Computed values

Task: estimate the PET-OMAD-S (machine-learned potential) result for CdHgZn₂Se₄ [P3m1, #156] (P3m1-ordered, unlike-pair fraction 10%).
Answer: volume 25.3 Å³ per atom

Task: estimate the SevenNet-l3i5 (machine-learned potential) result for LiFe₆SnGe₃ [R3m, #160].
Answer: volume 13.7 Å³ per atom

Q: What does PET-OMAD-S (machine-learned potential) give for InAl₂BP₄ [P3m1, #156] (+1.5% uniaxial deformation along [0001])?
A: The volume is 19.4 Å³ per atom.

Task: estimate the PBEsol result for Co₃Pd₃In₂Bi₂ [Pmm2, #25] (+2% (010) biaxial strain).
Answer: volume 18.2 Å³ per atom

Q: What does LDA give for Ru₂NiAl₃ [Cmmm, #65]?
A: The volume is 12.5 Å³ per atom.

Task: estimate the PBEsol result for BaGa₂As₂ [P2₁/c, #14].
Answer: volume 25.3 Å³ per atom
When it is measured, the volume is 25.62 Å³/atom (200 K, diffraction).

Task: estimate the MACE-MPA-0 (machine-learned potential) result for SrTiO₃ [P4mm, #99] (+0.8% (001) biaxial strain).
Answer: volume 12.5 Å³ per atom
Experiment gives unstrained SrTiO3 (Pm-3m) a volume of 11.91 Å³/atom (diffraction).

Task: estimate the PBEsol result for Ba2SnTiO6 [P4/mmm] (at 4 GPa).
Answer: volume 13.0 Å³ per atom

Q: What does MACE-MPA-0 (machine-learned potential) give for CrMoO₆ [P4/mmm, #123]?
A: The volume is 13.5 Å³ per atom.

Task: estimate the PBE result for TiSiO4 [F-43m].
Answer: volume 20.9 Å³ per atom

Q: What does PBEsol give for Ho2O2S [P-3m1]?
A: The volume is 15.8 Å³ per atom.

Q: What does MS2 give for cubic LaAlO₃?
A: The volume is 10.7 Å³ per atom.
Experimentally, it has a volume of 11.08 Å³/atom (diffraction).